formula; symmetry; case; method; remark; result; experiment
Mn4FePtNi4; P4mm; (110) surface, 4.1 Å film; r2SCAN; -; net magnetic moment 2.32 μB per atom; -
trigonal Hf₃S₄Te₂; No. 156; neutral vacant Hf site (VHf) (site 1 of 3), relative to the pure elements, supercell of 36 atoms; HSE06+D3(BJ); doubtful: it includes the strain energy of another functional's geometry; formation energy 5.33 eV; -
hexagonal Ta₂RuN₃(101̄0) surface; No. 189; film thickness 4.4 Å; HSE12; -; calculated band gap 0.00 eV; -
trigonal Y₃AuZn₂(112̄0) surface; No. 164; film thickness 10.0 Å; HSE06; -; density of states within about 0.2 eV of the Fermi level 0.486 states/eV per atom; -
monoclinic Sc₄GeCBi; No. 11; Cd dopant on a Bi site (CdBi), 1-in-4 replacement; HSE06; -; substitution energy 1.00 eV; -
CdSnO3; R3c; (11-20) surface, 8.3 Å film; MACE-MPA-0 (machine-learned potential); -; surface energy 1.04 J/m²; -
tetragonal VPd₉Sn₂; No. 123; In dopant on a Sn site (In_Sn), 1-in-4 replacement; PBEsol; doubtful; net spin moment of the cell 1.162 μB; -
monoclinic ordered La₂Te₂.₇₅S₀.₂₅; No. 5; -; HSE06; -; calculated band gap 1.69 eV; -
cubic CoPSe(001) surface; No. 198; film thickness 13.8 Å; HSE06; -; ionization potential 5.67 eV; -
orthorhombic Al₂BiSbO₈; No. 65; -; LDA; doubtful: the gap is so narrow that the bands may be inverted; mean electron effective mass 0.18 electron masses; -
orthorhombic NbPd₃Au₅; No. 44; -; r2SCAN; -; density of states within about 0.4 eV of the Fermi level 0.647 states/eV per atom; -
hexagonal V₄AuC₂S; No. 187; Fe dopant on a vanadium site (Fe_V) (site 2 of 2), 1-in-16 replacement; r2SCAN; -; substitution energy 2.06 eV; -
monoclinic MgZn₇S₅Se₃; No. 8; neutral vacant S site (VS) (site 5 of 5), relative to the pure elements, supercell of 32 atoms; HSE06; doubtful: it includes the strain energy of another functional's geometry; formation energy 3.92 eV; -
orthorhombic YNiAl₃(001) surface; No. 62; film thickness 5.3 Å; HSEsol; -; calculated band gap 0.00 eV; -
4H-Ag; -; -; PET-MAD-S 1.6 (machine-learned potential); -; volume 17.5 Å³ per atom; volume = 18.04 Å³/atom (diffraction)
tetragonal ordered CdS₀.₂Se₀.₈; No. 87; -; PBEsol; -; density of states within about 0.4 eV of the Fermi level 0.308 states/eV per atom; -